DFT results

| Compound | Symmetry | System | measured | Functional | Volume per atom [Å3/atom] |
|---|---|---|---|---|---|
| AlBP2 | #156 | - | - | DFT-r2SCAN | 16 |
| Ti | P6/mmm | -0.5% biaxial strain in the (0001) plane | unstrained Ti (P63/mmc): volume 17.66 Å³/atom (diffraction) | DFT-PBEsol | 16 |
| TiWMoAl | #216 | - | - | EAM (force field) | 17 |
| rock-salt NbC | Fm-3m | +1.6% biaxial strain in the (001) plane | unstrained NbC (Fm-3m): volume 11.16 Å³/atom (diffraction) | revPBE | 12 |